Computed values

When wurtz-stannite Ag2CdGeS4 is calculated with HSE, the theoretical Eg is 1.79 eV. In the lab, Ag2CdGeS4 (orthorhombic, Pna2_1, Pna21) shows a band gap of 2.32 eV.
We ran HSE on orthorhombic cadmium diphosphide and found that its theoretical Eg is 2.12 eV. When CdP2 (P43212) is measured, the band gap is 2.02 eV (single crystal, 293 K).
We ran r2SCAN+rVV10 on Bi1 Cd2 Cs2 Sb1 (Pmm2, orthorhombic) and found that its theoretical Eg is 0.00 eV.
We ran HSE on Ag2 Ba1 Ge1 Se4 (I222, orthorhombic) and found that its theoretical Eg is 1.02 eV. Experiment gives Ag2 Ba1 Ge1 Se4 (I222) a band gap of 1.57 eV (298 K, diffuse reflectance).
When Be5 S6 Tl2 (P-4m2, tetragonal) is calculated with r²SCAN, the theoretical Eg is 2.13 eV.
We ran HSE on F8 I2 Pb5 (R3m, rhombohedral) and found that its theoretical Eg is 3.72 eV.
We ran HSE on Ca1 Mg1 N4 Si2 (I-4, tetragonal) and found that its theoretical Eg is 5.05 eV.
When K2CaMgH6 (Fm-3m) is calculated with HSE, the theoretical Eg is 4.36 eV.
We ran HSE on NaGaTeSe (Cc) and found that its theoretical Eg is 2.59 eV.
When Au3 K3 P2 (R-3m, rhombohedral) is calculated with HSE, the theoretical Eg is 1.71 eV.
When Na2CaSiO4 (sodium calcium orthosilicate) (P2_13, cubic) is calculated with HSE, the theoretical Eg is 5.11 eV.
We ran r2SCAN+D4 on BiOI (bismuth oxide iodide) (C2/m, monoclinic) and found that its theoretical Eg is 1.78 eV. In experiments on BiOI (P4/nmm), the band gap is 1.89 eV (298 K, indirect, optical absorption).
We ran HSE on InTe (indium monotelluride) (P-3m1, trigonal) and found that its theoretical Eg is 0.78 eV. Measurements on InTe (I4/mcm) find a band gap of 0.22 eV (polycrystal, optical absorption).
We ran HSE on BaThO3 (Pm-3m) and found that its theoretical Eg is 4.62 eV.
We ran HSE on Sb2 Se2 Te1 (R-3m, rhombohedral) and found that its theoretical Eg is 0.79 eV.
We ran r2SCAN+rVV10 on AuCl (gold(I) chloride) (P4_2/ncm, tetragonal) and found that its theoretical Eg is 2.02 eV.
When CaZnOS (calcium zinc oxysulfide) (P6_3mc, hexagonal) is calculated with HSE, the theoretical Eg is 4.11 eV. In the lab, CaZnOS (P63mc) shows a band gap of 4.27 eV (powder, diffuse reflectance).
When Br2 I2 In1 K1 (Cc, monoclinic) is calculated with evGW0, the theoretical Eg is 5.28 eV.
When Hg2 Sr3 Te2 (R-3m, rhombohedral) is calculated with r²SCAN, the theoretical Eg is 0.00 eV.
When Cs1 O2 Sb1 (C2/c, monoclinic) is calculated with r2SCAN+rVV10, the theoretical Eg is 2.74 eV.
We ran r²SCAN on B2 O5 Pb2 (P-1, triclinic) and found that its theoretical Eg is 3.12 eV.
When B4 Be1 Li1 N5 (C2/c, monoclinic) is calculated with r2SCAN+rVV10, the theoretical Eg is 4.42 eV.
We ran HSE on NaMn2SbS (P4mm) and found that its theoretical Eg is 1.34 eV.
We ran r²SCAN on O4 Sb1 Sc1 (P2/c, monoclinic) and found that its theoretical Eg is 3.66 eV.
When Cd1 Cs2 Ge4 (Imm2, orthorhombic) is calculated with HSE, the theoretical Eg is 1.67 eV.
We ran HSE on As1 Cd1 K1 (P4/nmm, tetragonal) and found that its theoretical Eg is 0.83 eV.
We ran HSE on F3 Ge1 Tl1 (Cm, monoclinic) and found that its theoretical Eg is 4.20 eV.
When BN (P-6m2) is calculated with evGW0, the theoretical Eg is 6.44 eV. In experiments on it, the optical gap is 6.04 eV (deep-UV cryogenic micro-photoluminescence of the exciton).
When Si1 Sn1 Te5 (I-4, tetragonal) is calculated with r²SCAN, the theoretical Eg is 0.00 eV.
When Ba1 Cl6 Os1 (R-3m, rhombohedral) is calculated with r2SCAN+rVV10, the theoretical Eg is 0.63 eV.
When HgZn3Se4 (Pmm2) is calculated with HSE, the theoretical Eg is 1.45 eV.
We ran r2SCAN+rVV10 on As1 Br1 Sn2 (R-3m, rhombohedral) and found that its theoretical Eg is 0.00 eV.